formula & symmetry & system & theory & atomic volume [Å3/atom] & expt. \\
\hline
hcp Cd & P63/mmc & - & PBEsol & 20.9 & volume 21.59 Å³/atom (diffraction) \\
CaCu5-type Cu5Sr & P6/mmm & - & PET-OMAD-S (machine-learned potential) & 15.3 & volume 16.21 Å³/atom (diffraction) \\
BeTe & F-43m & - & PBE & 22.7 & - \\
zinc blende GaP & F-43m & biaxially strained by +0.5% in the (001) plane & r2SCAN & 20.4 & unstrained GaP (F-43m): volume 20.24 Å³/atom (diffraction) \\
Cu2TaTi & P-6m2 & - & r2SCAN & 14.8 & - \\
CuAl3 & R-3m & - & PBEsol & 14.8 & - \\
Al2GaP2As & P3m1 & biaxially strained by +3% in the (0001) plane & GFN1-xTB (tight binding) & 22.9 & - \\
AlBN2 & P-4m2 & - & LDA & 7.9 & - \\
rhombohedral TiBaO3 & R3m & pressurized to 2.5 GPa & PBEsol & 12.5 & TiBaO3 (R3m) at ambient pressure: volume 12.84 Å³/atom (diffraction) \\
SrSi & Cmcm & - & RPBE & 28.6 & volume 27.64 Å³/atom (diffraction) \\
ScLaO3 & P-6m2 & - & PET-OMAD-S (machine-learned potential) & 18.6 & ScLaO3 (Pnma): volume 13.31 Å³/atom (diffraction) \\
MgZnSSe & P3m1 & -1.5% biaxial strain in the (0001) plane & PBEsol & 22.0 & - \\
CsCl-type PdMg & - & - & RPBE & 16.7 & volume 15.78 Å³/atom (diffraction) \\
YAg2B2C & I4/mmm & - & PBEsol & 13.4 & - \\
HfGeO4 & Cmmm & - & PET-OMat-S (machine-learned potential) & 11.3 & HfGeO4 (I41/a): volume 10.34 Å³/atom (diffraction) \\
wurtzite InSb & P63mc & - & LDA & 33.5 & InSb (F-43m): volume 33.85 Å³/atom (diffraction) \\